crystal, space group, system, functional, remark, result, expt.
PbGeSTe, Pmm2, using the PbSnSTe cell parameters, DFT-PBEsol, doubtful: the gap is so narrow that the bands may be crossed or inverted, calculated energy band gap 0.10 eV, -
TlBiSe2, R-3m, -, DFT-PBE, -, crystallographic density Dx 7.703 g/cm3; average nearest-neighbor distance 3.068 Å; lattice parameter along the a axis 4.316 Å; c lattice constant 22.91 Å; average distance from the Tl site to its 6 nearest neighbors 3.301 Å, "a = 4.25, c = 22.3 Å (x-ray diffraction)"
Ru8N5, P4/mmm, -, DFT-PBEsol, -, electronic DOS in a window of about ±0.4 eV centered on the Fermi energy 1.164 states/eV per atom, -
ScZrRu3Ni3, P-4m2, uniaxial strain ε = +0.8% along [110], PET-OMat-S (machine-learned potential), -, cell volume per atom 14.2 Å³/atom, -
Hf6CN3, Pm, -, DFT-PBEsol, -, electronic DOS in a window of about ±0.2 eV centered on the Fermi energy 0.515 states/eV per atom, -
LiScNi2O4, P4/nmm, -, PBE+U, -, ΔHf -1.91 eV atom⁻¹, -
Ge, Ia-3, -, WC, -, calculated energy band gap 0.00 eV, -
super-tetragonal BiFeO3, -, +4.5% biaxial strain parallel to (001), DFT (LDA), -, largest atomic spin magnetic moment 3.872 μ_B, "unstrained BiFeO3 (rhombohedrally distorted perovskite, R3c): ordered moment = 4.11 μB (single crystal, for Fe)"
TaSbO5, P2/m, +2.4% biaxial strain in the (001) plane, MACE-MPA-0 (machine-learned potential), -, energy relative to the unstrained structure 18.84 meV per atom; average in-plane stress (tensile positive) 8.485 GPa, -
Fe7IrMnNi5, P4mm, -, DFT-PBEsol, doubtful, electronic DOS in a window of about ±0.4 eV centered on the Fermi energy 0.985 states/eV per atom; spin polarization around the Fermi energy -20.49 %; largest atomic spin magnetic moment 2.592 μ_B, -
Sn4As3, R-3m, +1.2% uniaxial strain along [1-100], DFT-PBEsol, doubtful, electronic DOS in a window of about ±0.2 eV centered on the Fermi energy 0.357 states/eV per atom, -
Cu, Fm-3m, -, DFT-PBE, -, electronic DOS in a window of about ±0.2 eV centered on the Fermi energy 0.306 states/eV per atom; average Fermi velocity 10.86 10⁵ m/s; G_Hill 49.89 GPa; Hill-averaged Young's modulus 133.7 GPa; c11 173.4 GPa; c12 121.8 GPa, "shear modulus = 44 GPa (fcc), Young's modulus = 124 GPa (bulk), C11 = 169 GPa (fcc), C12 = 121.4 GPa (A1, single crystal, 298 K, adiabatic)"